Compound  Space group  Case  expt.  Theory  Cell volume per atom [Å³/atom]
orthorhombic Ga3AlPAs3  Pmm2  -  -  PBEsol+D3(BJ)  22
tetragonal Hf3TaTi4  P4/mmm  -  -  MACE-MPA-0 (machine-learned potential)  19
rhombohedral NiCdF6  R-3  uniaxial strain ∥ [0001]: -1%  -  HSE  13
orthorhombic Tl3GaAlSb5  Imm2  -  -  GGA-PBEsol  33
orthorhombic InAl2As3  Imm2  uniaxial strain ∥ [001]: +2%  -  r²SCAN  25
rhombohedral Mg2AlBiO6  R3  -  -  GGA-PBEsol  11
hexagonal Ba2SrI6  P-62m  uniaxial strain ∥ [11-20]: -1.6%  -  GGA-PBEsol  38
tetragonal Hf5MoCu2  I4/mmm  -  -  GGA-PBEsol  18
ThCr2Si2-type SmCo2P2  -  uniaxial strain ∥ [001]: +0.8%  -  SevenNet-0 (machine-learned potential)  14
Be2Mg3Se2Te3  R3m  -  -  HSE  26
tetragonal Ti6CoPt  I4/mmm  -  -  GGA-PBEsol  15
Hg3ZnS4  P-43m  P-42m order  -  PET-OMat-S (machine-learned potential)  25
delafossite AgAlO2  R-3m  +1.5% uniaxial strain along [11-20]  unstrained AgAlO2 (P63/mmc): volume = 11.09 Å³/atom (diffraction)  GGA-PBEsol  11
tetragonal CoPt7Si2  I4/mmm  -  -  r²SCAN  15
cubic PmPo  Fm-3m  -  volume = 32.16 Å³/atom (diffraction)  r²SCAN  34
monoclinic Hf2Zr2S5Te3  Pm  -  -  r2SCAN+D3(BJ)  26
orthorhombic C4H12Sn  Pnma  -  -  rVV10  10
TaSi7C3Ge5  R3m  -  -  PET-MAD-S 1.6 (machine-learned potential)  17
V7Mo2  C2/m  -  -  r²SCAN  14
orthorhombic BaSr3SeTe3  Amm2  (010) in-plane biaxial strain of -1%  -  HSE  37
triclinic Ta4Nb7  P-1  pressure: 6 GPa  -  PET-OMat-S (machine-learned potential)  18
rhombohedral Zn2HfSnO6  R3  -  -  r²SCAN  11
tetragonal MgHgZn2O4  I-42m  -  -  GGA-PBEsol  13
tetragonal ordered Sr0.5Ca0.5Te2  P4/nbm  uniaxial strain ∥ [110]: +0.8%  -  PET-OMat-S (machine-learned potential)  34